DFT results

* CdHg3ZnS5 (R3m, No. 160): r2SCAN (remark: without LO-TO splitting) maximum zone-center phonon frequency (no LO-TO splitting) 322 cm-1
* kesterite CuAgZnSnS4: HSE06 calculated E_gap 1.1 eV [experiment: CuAgZnSnS4 (I-4): band gap 1.57 eV (film, reflectance)]
* BaRu2AsP (I4mm, No. 107): HSE06 (remark: without LO-TO splitting) maximum zone-center phonon frequency (no LO-TO splitting) 373 cm-1
* TlInCl3 (R3, No. 146), +0.75% biaxial strain parallel to (0001): HSE06 calculated minimum direct energy gap 3.099 eV